Calculated properties

Task: estimate the BLYP result for As1 Gd1 (#225) (remark: in its own antiferromagnetic order).
Answer: total magnetic moment per atom 0.0 μB/atom

Task: estimate the HSE06+D3 result for pyrite-type PtSb2.
Answer: G_iso 81.4 GPa, orientation-averaged Young's modulus 205 GPa, isotropic Poisson's ratio 0.260, elastic stiffness constant C11 290 GPa, elastic stiffness constant C12 68.7 GPa and elastic stiffness constant C13 68.7 GPa
When it is measured, the C11 is 260 GPa (pyrite, single crystal, 298 K, ultrasonic pulse-echo) and the C12 is 68 GPa (pyrite, single crystal, 298 K, ultrasonic pulse-echo).

Task: estimate the LAK result for rock-salt LaN.
Answer: v_L 5.73 km/s, shear-wave speed 3.23 km/s and T_Debye 399 K
Measurements on it find a Debye temperature of 300 K (B1, calorimetric, computed per mole of metal atoms, not per mole of all atoms, low-temperature specific heat).

Task: estimate the vdW-DF3-opt2 result for Cs2W3O9(TeO3) (P63).
Answer: V/N 16 Å3/atom
In the lab, it shows a volume of 16.03 Å³/atom (296 K, diffraction).